{"formula": "Ti3VO8", "sg": "Cm", "case": "+2% biaxial strain parallel to (001)", "xc": "DFT (PBEsol)", "longest V bond length in the first coordination shell [Å]": 2.117, "lattice strain perpendicular to the (001) planes [%]": -1.482}
{"formula": "MgF2", "sg": "P63/mmc", "xc": "DFT (PBEsol)", "VRH shear modulus G [GPa]": 27.89, "modulus of elasticity (Hill average) [GPa]": 74.56, "stiffness matrix element C11 [GPa]": 94.40, "stiffness matrix element C12 [GPa]": 72.53, "stiffness matrix element C13 [GPa]": 16.06, "experimental value": "MgF2 (rutile, P42/mnm): shear modulus = 54.6 GPa (single crystal, 293 K, Hill average from single-crystal constants, ultrasonic pulse); MgF2 (tetragonal, P42/mnm): Young's modulus = 117 GPa (ceramic)"}
{"formula": "AgZn2InSe4", "sg": "I-42m", "xc": "SevenNet-0 (machine-learned potential)", "volume [Å^3/atom]": 26}
{"formula": "L12 PdAu3", "xc": "SevenNet-l3i5 (machine-learned potential)", "ΔHf [eV per atom]": -0.1, "experimental value": "PdAu3 (alloy, Fm-3m): formation enthalpy = -32 kJ/mol (298 K, direct reaction calorimetry)"}
{"formula": "NbTi2S6", "sg": "P-3m1", "case": "pressurized to 3 GPa", "xc": "LDA+SOC", "computed band-gap energy [eV]": 0.0}
{"formula": "SnPt2S6", "sg": "P-31m", "xc": "DFT-LDA", "electron effective mass m* [mₑ]": 0.73}
{"formula": "GeSi9", "sg": "I-4", "xc": "GLLB-SC", "remark": "doubtful", "electron effective mass m* [mₑ]": 0.27}
{"formula": "Ca3MgO4", "sg": "P4/mmm", "xc": "r2SCAN meta-GGA", "VRH shear modulus G [GPa]": 86.65, "modulus of elasticity (Hill average) [GPa]": 210.2, "stiffness matrix element C11 [GPa]": 235.2, "stiffness matrix element C12 [GPa]": 65.19, "stiffness matrix element C13 [GPa]": 64.02}
{"formula": "Sr3Hf2NbO9", "sg": "P4/mmm", "xc": "MACE-MPA-0 (machine-learned potential)", "bulk elastic modulus [GPa]": 164}
{"formula": "rock-salt CaS", "case": "+0.75% biaxial strain parallel to (001)", "xc": "WC", "computed band-gap energy [eV]": 2.3, "experimental value": "unstrained CaS (NaCl type, Fm-3m): band gap = 4.43 eV (single crystal, 2 K, indirect, X conduction band to Gamma valence band)"}
{"formula": "GaAlSeS", "sg": "P3m1", "case": "-1.2% biaxial strain in the (0001) plane", "xc": "PBE+D3(BJ)", "strain-induced change in total energy [meV/atom]": 2.763, "average in-plane stress (tensile positive) [GPa]": -1.550}
{"formula": "GeSi3O8", "sg": "P2/m", "case": "+2% biaxial strain in the (001) plane, other dimensions held", "xc": "DFT (PBEsol)", "electron effective mass m* [mₑ]": 0.38}